First-principles data

We ran DFT-r2SCAN on the (010) surface of Ba2Pt2Ag (space group Cmce) and found that its WF is 2.34 eV.

We ran DFT-r2SCAN on Nb2MoGaN (space group Cmcm) and found that its density is 8.57 g cm⁻³, its energy above the lowest-energy combination of other phases is 134 meV atom⁻¹, its cohesive energy E$_c$ is 5.83 eV/atom and its N(E$_F$) is 0.51 per eV per atom.

We ran PET-MAD corrected by r²SCAN, by classical dynamics on orthorhombic PbCaO$_3$ (element: O, temperature: 1200, vacancies: 2) and found that its log10 O self-diffusivity (or upper limit) in MD simulations with a DFT-corrected force field at T = 1200 K and 2% O-site vacancy concentration is -6.42 cm²/s, its logarithm of the oxygen ion conductivity (or its upper limit) at 1200 K with 2% vacancies on the oxygen sublattice is -0.72 log₁₀ of S/cm and its Arrhenius activation energy of oxygen diffusivity with 2% of oxygen sites unoccupied from MD simulations using a DFT-corrected machine-learning potential is 0.61 eV.

We ran r²SCAN on 10^18.3 cm⁻³ Li-doped CdTe from growth at 1000 °C and anion share 0 (remark: in holes, at the solubility limit) and found that its log10 of the maximum achievable doping in cm⁻³ is 18.30.

We ran r²SCAN+rVV10 on ZrIn3 (space group I4/mmm) and found that its formation energy from the elements is -0.36 eV/atom.

When monoclinic ScOF (space group P21/c) is calculated with G0W0 from r²SCAN, the lowest direct r2SCAN+G0W0 bandgap is 7.52 eV and the E$_g$,dir − E$_g$ (G0W0 on r2SCAN) is 0.13 eV.

When monoclinic NeArAs$_4$O$_6$ (space group Cm) is calculated with vdW-DF3-opt2, the net magnetization is 0.00 μ_B/atom.

When the (10-10) surface of sudburyite (PdSb) (space group P63/mmc) is calculated with r²SCAN+rVV10, the surface energy per unit area is 0.98 J m-2.

We ran r²SCAN+rVV10 on matlockite-type PbBrF and found that its density is 7.74 g cm⁻³, its energy above the lowest-energy combination of other phases is -44 meV atom⁻¹ and its cohesive energy E$_c$ is 3.71 eV/atom.

When CaYGa2 (space group Pmmn) is calculated with DFT-PBE, the atomic volume is 25.2 Å3/atom.

We ran DFT-r2SCAN on triclinic CrCa$_{18}$S$_{19}$ (space group P$\bar{1}$) (remark: the magnetic order is undecided) and found that its site magnetic moment (max.) is 3.59 Bohr magnetons, its volume magnetization μ$_{0M}$ is 0.05 T and its FM stabilisation energy against the most favourable competing order is 0.0 meV per magnetic atom.

We ran PBEsol Born-Oppenheimer dynamics on the Sn primary knock-on atom in GaAs strained by −1.1% and found that its displacement energy E$_d$ is 10.7 eV.

When the cation-first AlIn$_3$As$_4$/AlGa$_3$Sb$_4$ interface with AlGa$_3$Sb$_4$ under +0% strain is calculated with PBE (remark: positive if it keeps its carrier in the second material), the valence band offset is 0.499 eV and the ΔE$_c$ is -0.672 eV.

We ran r²SCAN+rVV10 on the rhombohedral Ti$_3$As$_2$S$_6$ (0001) surface (space group R$\bar{3}$m) (another cut) and found that its surface energy per unit area is 0.18 J m-2.

When Ta3VB8 (space group P6/mmm) is calculated with DFT-r2SCAN, the formation energy from the elements is -0.71 eV/atom.

When cubic RuBa$_2$ (space group Fm$\bar{3}$m) is calculated with r²SCAN+rVV10, the formation energy from the elements is 0.43 eV/atom.

We ran r²SCAN+rVV10 on tetragonal ZrSiS (space group P4/nmm) and found that its atomic volume is 17.0 Å3/atom. Measurements on it find a volume of 16.86 Å³/atom (diffraction).

When tetragonal LaOI (space group P4/nmm) is calculated with the study of doping limits (r²SCAN+rVV10, against HSE06's band edges), the VBM-referenced Fermi energy at the hole-doping limit is -0.34 eV and the upper limit of the Fermi level under n-type doping, measured down from the CBM is -0.39 eV.

We ran r²SCAN on 10^18.3 cm⁻³ Li-doped ZnSe from growth at 850 °C and anion share 1 (remark: in holes, at the solubility limit) and found that its log10 of the maximum achievable doping in cm⁻³ is 19.97.

We ran DFT-HSE06 on tetragonal In$_2$Sr$_3$O$_5$Br$_2$ (space group I4/mmm) and found that its calculated E$_g$ (direct) is 4.22 eV.

When tetragonal Lu$_2$NI$_2$F (space group P$\bar{4}$m2) is calculated with r²SCAN+rVV10, the atomic volume is 22.8 Å3/atom.

We ran a fit to the RPA's screening (on r²SCAN's bands) on hexagonal RbAs$_4$O$_6$I (space group P6/mmm) and found that its range-separation parameter μ is 1.26 Å⁻¹.

When KNaSc2O4 (space group R-3m) is calculated with DFT-r2SCAN, the self-trapping energy E$_{ST}$ of a hole is 0.41 eV and the energy of the self-trapped hole level above the valence band maximum is 1.40 eV.

When zinc-doped GaSb with a dopant concentration of 10^18.2 cm⁻³, annealed at 350 °C after growth at 400 °C, an anion share of 0.4 and a hydrogen partial pressure of 10^−3 bar is calculated with HSE (33% exact exchange) defect energies in mass action, the log10 p (cm^-3) is 18.20, the log10 of the solubility limit in cm⁻³ is 20.14 and the supersaturation in energy terms is -0.621 eV.